Simulation summary

r²SCAN+rVV10 predicts that orthorhombic AgMg<sub>2</sub>AlSe<sub>4</sub> (Pmn2<sub>1</sub>) has a volume of 25 Å³ per atom. r²SCAN predicts that the (111) surface of HfZr3O8 (P1) has a surface energy of 1.4 J/m². In experiments on Li2ZnCl4 (Pnma), the volume is 20.68 Å³/atom (diffraction). r²SCAN+rVV10 predicts that olivine dilithium tetrachlorozincate has a volume of 20 Å³ per atom. r²SCAN predicts that orthorhombic MgPt<sub>2</sub>Ge (Cmcm) has a density of 12.56 g/cm³, an energy above competing phases of 48 meV/atom, a cohesive energy of 4.89 eV/atom and a states at Fermi level of 0.23 per eV per atom. r²SCAN predicts that the tetragonal ZrVSi (001) surface (P4/nmm) has a surface energy of 2.1 J/m². r²SCAN+rVV10 predicts that hexagonal SrMg<sub>3</sub>Ag<sub>2</sub> (P6/mmm) has a density of 4.37 g/cm³, an energy above competing phases of 1 meV/atom, a cohesive energy of 2.48 eV/atom and a states at Fermi level of 0.44 per eV per atom. HSE06 gives cubic Zn<sub>2</sub>Ta<sub>2</sub>O<sub>7</sub> (Fd-3m) a calculated band gap of 3.5 eV. r²SCAN predicts that the (100) surface of YSc15Mo8O48 (Fmm2) has a surface energy of 0.9 J/m². HSE06 gives tetragonal PbTiO<sub>4</sub> (I4<sub>1</sub>md) a net moment of 0.0 μB per atom. Experiment gives CaSO4 (Cmcm) a formation enthalpy of -1432.7 kJ/mol (298 K). r²SCAN gives monazite-type calcium sulphate (P2<sub>1</sub>/c) an energy of formation of -2.4 eV per atom. r²SCAN gives triclinic Bi<sub>15</sub>InNb<sub>16</sub>O<sub>64</sub> (P1) a density of 7.33 g/cm³, an energy above competing phases of 14 meV/atom and a cohesive energy of 5.65 eV/atom. G₀W₀@r²SCAN predicts that monoclinic CdAl<sub>4</sub>As<sub>4</sub>S (Cm) has a calculated band gap by G0W0 of 2.77 eV. r²SCAN gives the tetragonal Li<sub>2</sub>SrSnO<sub>4</sub> (001) surface (I-42m) an ionization potential of 5.4 eV. HSE06 predicts that cubic Ge<sub>3</sub>P<sub>4</sub> (P-43m) has a volume of 20 Å³ per atom. r²SCAN gives the (112) surface of CaFe2SiC (Cmcm) a surface energy of 1.5 J/m². DD-r²SCANH predicts that α-quartz SiO2 (P3221) has an excess of the least direct gap over the band gap by DD-r2SCANH of 0.31 eV. r²SCAN gives La3Al2Sn2 (Immm) a bulk modulus of 60 GPa. r²SCAN+rVV10 gives A15 V<sub>3</sub>Ir a net moment of 0.0 μB per atom. r²SCAN+rVV10 predicts that the tetragonal YZrBi (001) surface (I4/mmm) has a work function of 2.5 eV. r²SCAN+rVV10 predicts that Mg5Te4S (I-4) has a density of 3.58 g/cm³, an energy above competing phases of 28 meV/atom and a cohesive energy of 3.34 eV/atom. r²SCAN predicts that orthorhombic YCu<sub>2</sub>Al<sub>5</sub> (Immm) has a root-mean-square Fermi velocity of 7.47 10⁵ m/s, a plasma frequency along a of 5.33 eV, a plasma frequency along b of 4.26 eV and a plasma frequency along c of 4.69 eV. r²SCAN predicts that orthorhombic In<sub>2</sub>Te<sub>2</sub>S (Imm2) has a net moment of 0.0 μB per atom. r²SCAN gives hexagonal LiPdSi (P6<sub>3</sub>/mmc) a volume of 14 Å³ per atom. r²SCAN predicts that Mg3ZnO4 (Pm-3m) has an energy of formation of -2.6 eV per atom. r²SCAN gives the sodium interstitial in orthorhombic magnesium heptaboride (MgB<sub>7</sub>) (Imma) (remark: with one Mg atom pushed out of its site, may include the filling of a band, with the framework broken) a binding energy of one added Na atom of -3.24 eV. r²SCAN+rVV10 gives the (012) surface of CNSOF5 (P-1) a surface energy of 0.1 J/m². r²SCAN predicts that tetragonal Zr<sub>3</sub>Rh (I-42m) (remark: the magnetic order is undecided) has a net moment of 0.1 μB per atom. derived from the filling of voids (a learned potential's choice of filling) gives ilmenite-type MgMnO<sub>3</sub> a capacity on filling it with Li of 103 mAh/g. r²SCAN predicts that the (10-1) surface of ZrFe2P12 (C2/c) (remark: on (10−1), next to P) has a barrier to splitting adsorbed NH3 in r2SCAN of 0.74 eV, an energy of NH3's fragments side by side in r2SCAN of -0.62 eV and a transition-state energy for splitting NH3 in r2SCAN of -0.079 eV. r²SCAN predicts that tetragonal MgPdIn<sub>4</sub> (I4/mcm) has a net moment of 0.0 μB per atom. HSE06 gives monoclinic YSb<sub>3</sub>Se<sub>6</sub> (P2<sub>1</sub>/m) a calculated band gap of 1.0 eV. r²SCAN predicts that cubic MgPtBe<sub>4</sub> (F-43m) has a density of 6.96 g/cm³ and a cohesive energy of 4.26 eV/atom.